DD-PBE0 run on NbGaF6 (R-3) finished: theoretical largest eigenvalue gap in the neighborhood of the Fermi level = 6.440 eV, theoretical energy separation between the highest filled and lowest empty states = 6.440 eV
r2SCAN-L run on Ruddlesden–Popper Sr3Ti2O7 (I4/mmm), hydrogen-for-oxygen substitution (site 2 of 3), 1 in 14 (remark: doubtful: the moment doesn't fit the electron count, so bands are partly filled on this k-mesh) finished: theoretical largest eigenvalue gap in the neighborhood of the Fermi level = 2.316 eV, theoretical energy separation between the highest filled and lowest empty states = 0.000 eV; vs expt.: undoped Sr3Ti2O7 (I4/mmm): band gap 3.14 eV (powder, UV-visible diffuse reflectance)